Simulation summary

When Ga4AlInN6 (space group R3) is calculated with hybrid DFT (HSE06), the calculated E$_{g}$ is 2.98 eV.
We ran AM05 on YHg$_{2}$Ga$_{2}$ (space group I4/mmm) and found that its near-Fermi-level density of states (DOS, window half-width ≈ 0.2 eV) is 0.238 states/eV per atom.
We ran r²SCAN+D3(BJ)-ATM on Ba$_{3}$OS$_{2}$ (space group P-3m1) (P3m1 order with 17% unlike pairs) and found that its orientationally averaged electronic relative permittivity ε$_{r}$,∞ is 4.407 and its mean long-wavelength refractive index is 2.099.
When Ti3S2SeTe3 (space group R3) is calculated with r²SCAN+D3(BJ), the atomic volume is 23.7 Å3/atom.
We ran DFT (LDA) on WPdSi (space group Pnma) (on the lattice of TiPdSi) and found that its near-Fermi-level density of states (DOS, window half-width ≈ 0.4 eV) is 0.580 states/eV per atom.
We ran DFT (PBEsol) on FePt$_{4}$Zn (space group P4/mmm) (-4.5% biaxial strain in the (001) plane) and found that its atomic volume is 13.6 Å3/atom.
We ran GFN1-xTB (tight binding) on SbAl7As8 (space group Pmm2) (remark: without LO-TO splitting) and found that its top zone-centre optical mode is 375 cm-1.
When Ti6ZnSn (space group P4/mmm) (+1.5% biaxial strain in the (001) plane, other dimensions held) is calculated with DFT (r2SCAN), the average nearest-neighbor distance is 2.875 Å, the shortest Ti nearest-neighbour distance is 2.850 Å and the distance from titanium to the furthest atom in its first coordination sphere is 3.016 Å.
We ran DFT (r2SCAN) on ordered K$_{0.5}$Rb$_{2.5}$AgBr$_{2}$ (space group C2/m) (-0.75% uniaxial strain along [100]) and found that its E(ε) − E(0) is 0.082 meV/atom and its uniaxial normal stress (compression negative) is -0.082 GPa.
When Mg2V2O7 (space group C2/m) is calculated with DFT (PBEsol), the atomic volume is 12.0 Å3/atom. As measured, Mg2V2O7 (P-1) has a volume of 12.13 Å³/atom (diffraction).
When Al$_{4}$BN$_{4}$P (space group R3m) is calculated with hybrid DFT (HSE06), the calculated E$_{g}$ is 0.00 eV.
We ran DFT (PBEsol) on C15 ZrFe2 (space group Fd-3m) (-0.5% biaxial strain in the (001) plane) and found that its calculated E$_{g}$ is 0.00 eV.
We ran SevenNet-l3i5+D3(BJ) (machine-learned potential) on C$_{26}$H$_{8}$I$_{2}$F$_{14}$N$_{2}$O$_{4}$ (space group P-1) and found that its polycrystalline shear modulus in the Voigt-Reuss-Hill approximation is 4.37 GPa, its Hill-averaged Young's modulus is 11.55 GPa and its Poisson's ratio (Hill) is 0.321.
We ran DFT (LDA) on MgCdGe (space group F-43m) (+0.75% uniaxial strain along [111]) and found that its E(ε) − E(0) is 0.196 meV/atom and its uniaxial normal stress (compression negative) is 0.384 GPa.
When CuPtNi$_{2}$Al$_{2}$ (space group Amm2) (+0.8% uniaxial strain along [001]) is calculated with EAM (force field), the atomic volume is 13.3 Å3/atom.
When SnClF$_{3}$ (space group Cmcm) (at 3 GPa) is calculated with DFT (r2SCAN), the effective mass of electrons is 0.52 m₀.
We ran DFT (LDA) on a 2D sheet of CdSn$_{5}$O$_{6}$ (+0.8% biaxial strain in its plane) (remark: doubtful) and found that its ionisation energy is 5.08 eV.
We ran hybrid DFT (HSE06) on Mg$_{4}$Nb$_{2}$O$_{9}$ (space group P6$_{3}$/m) and found that its a-axis length is 5.208 Å, its c is 14.08 Å, its density ρ is 4.290 g cm⁻³ and its average nearest-neighbor distance is 1.925 Å.
When Sr$_{2}$BiNbO$_{6}$ (space group C2/m) is calculated with SevenNet-0 (machine-learned potential), the bulk modulus B$_{0}$ is 126 GPa.
When KLaHfTiO$_{6}$ (space group F-43m) is calculated with r²SCAN+D3(BJ)-ATM, the atomic volume is 12.8 Å3/atom.
When LiIn$_{2}$S$_{3}$I (space group Cm) (on the lattice of LiIn2Se3I) is calculated with hybrid DFT (HSE06), the effective mass of electrons is 0.31 m₀.
We ran PET-OMAD-S (machine-learned potential) on In$_{2}$Al$_{4}$P$_{3}$As$_{3}$ (space group P3m1) and found that its atomic volume is 23.3 Å3/atom.
We ran hybrid DFT (HSE06) on ordered BeSiP$_{0.5}$As$_{1.5}$ (space group C2) and found that its atomic volume is 18.2 Å3/atom.
We ran DFT (r2SCAN) on AlB2-type manganese diboride (remark: not the ground state; doubtful) and found that its stiffness matrix element C12 is 194.2 GPa, its stiffness matrix element C13 is 20.17 GPa, its stiffness matrix element C33 is 151.3 GPa and its Poisson's ratio (Hill) is 0.189.
When ordered Cs$_{0.5}$Na$_{2.5}$As (space group Immm) is calculated with BEEF-vdW, the bulk modulus B$_{0}$ is 15 GPa.
When Li$_{4}$Sc$_{3}$InTe$_{8}$ (space group C2/m) is calculated with PET-OMat-S (machine-learned potential), the formation energy is -0.99 eV/atom.
When chromium diboride (space group R-3m) is calculated with DFT (PBEsol), the near-Fermi-level density of states (DOS, window half-width ≈ 0.2 eV) is 0.409 states/eV per atom.
We ran hybrid DFT (HSE06) on ordered Ba$_{1.5}$Ca$_{0.5}$RhO$_{4}$ (space group P-3m1) and found that its largest on-site spin moment is 0.591 Bohr magnetons.
We ran PET-OMat-S (machine-learned potential) on BaCuZn2 (space group Cmcm) (+0.75% uniaxial strain along [100]) and found that its E(ε) − E(0) is 0.179 meV/atom and its uniaxial normal stress (compression negative) is 0.330 GPa.
We ran r²SCAN-L on ordered K$_{0.25}$Rb$_{0.75}$I (space group Cmmm) and found that its effective mass of electrons is 0.36 m₀.
When Cs$_{4}$KCuO$_{2}$Te (space group P4/mmm) (on the lattice of Cs4KCuO2Se) is calculated with SevenNet-l3i5 (machine-learned potential), the polycrystalline shear modulus in the Voigt-Reuss-Hill approximation is 7.08 GPa, the Hill-averaged Young's modulus is 18.99 GPa, the stiffness matrix element C11 is 34.59 GPa, the stiffness matrix element C12 is 9.26 GPa, the stiffness matrix element C13 is 12.15 GPa and the stiffness matrix element C33 is 44.68 GPa.
When chalcopyrite AGSe (space group I-42d) is calculated with hybrid DFT (HSE06), the atomic volume is 25.1 Å3/atom. Measurements on AgGaSe2 (I-42d) find a volume of 24.26 Å³/atom (diffraction).